Crystal  Symmetry  Case  lab value  Functional  Volume [Å³ per atom]
hafnium nickel silicide Hf2Ni3Si4  Cmce, #64  biaxially strained by +3% in the (001) plane  -  r2SCAN  13.8
C1 Ge3  P3m1, #156  -0.8% axial strain in the [11-20] direction  -  PBEsol  17.0
intermetallic CuFe2Co2Ni7  P-4m2, #115  -  -  MACE-MPA-0 (machine-learned potential)  11.2
TiCu3Al8  C222  -  -  PET-OMat-S (machine-learned potential)  16.0
Al7 As2 N2 P3  Cm, #8  -  -  LDA  17.0
intermetallic Th2PdAu3  P-6m2, #187  -  -  MACE-MPA-0 (machine-learned potential)  22.7
intermetallic Co3Ni2Ag  P-3m1, #164  -  -  SevenNet-l3i5 (machine-learned potential)  12.0
γ-ZrH  P42/mmc  -  volume 13.01 Å³/atom (diffraction)  LDA  12.4
ordered NaTa0.5Nb0.5O3  R-3, #148  -1% axial strain in the [0001] direction  -  PET-MAD-S 1.6 (machine-learned potential)  11.8
C1 Ge1 Si1 Sn1  Cm, #8  +1% axial strain in the [001] direction  -  PET-MAD-S 1.6 (machine-learned potential)  18.4
Pd6GeSi2  P-62m  -  -  PBEsol  14.2
Ge1 Mg1 O4 Zn1  Imma, #74  +1% axial strain in the [100] direction  -  MACE-MPA-0 (machine-learned potential)  11.0